First-principles data

We ran DD-r²SCANH with spin-orbit coupling on Pb3Bi(PO4)3 in Cc, no. 9 (geometry optimized with r2SCAN) and found that its calculated minimum direct energy gap is 5.42 eV.
We ran SCAN on Th3P4-type La3Se4 and found that its unit-cell parameter a is 9.093 angstrom. In experiments on it, a = 9.06 Å (diffraction).
When β-cobalt aluminide is calculated with optB88-vdW, the mean atomic volume is 12 Å³ per atom.
When fcc palladium is calculated with MS2, the K0 is 202 GPa. As measured, Pd (Fm-3m) has a bulk modulus of 181 GPa (fcc).
When Cu3Au-type PtCu3 is calculated with PBEsol, the unit-cell parameter a is 3.669 angstrom. Experiment gives it a = 3.68 Å (cP4).
We ran vdW-DF-cx on full-Heusler Ni2VSn and found that its formation energy is -0.1 eV per atom.
When Ti2Ga in P63/mmc, no. 194 is calculated with PBE+D3, the magnetic moment is 0.0 μ_B/atom.
When monoclinic cadmium metasilicate is calculated with MS2, the mean atomic volume is 13 Å³ per atom. In the lab, it shows a volume of 12.62 Å³/atom (293 K, diffraction).
We ran PBE+D3 on hematite (ferric oxide) (remark: in its own antiferromagnetic order) and found that its magnetic moment is 0.0 μ_B/atom. Measurements on it find a saturation moment per atom of 0.002 μB (α (hematite), in a saturating field, along perpendicular to [111], weak ferromagnetic moment of canted antiferromagnet).
When Pd3P2S8 (palladium thiophosphate) in P-3m1, no. 164 is calculated with PBEsol, the mean atomic volume is 23 Å³ per atom. Experiment gives it a volume of 22.54 Å³/atom (diffraction).
When NaInTe2 in I4/mcm is calculated with B3LYP, the formation energy is -0.7 eV per atom.
We ran r²SCAN on LaTi2Al20 in Fd-3m, no. 227 and found that its formation energy is -0.2 eV per atom.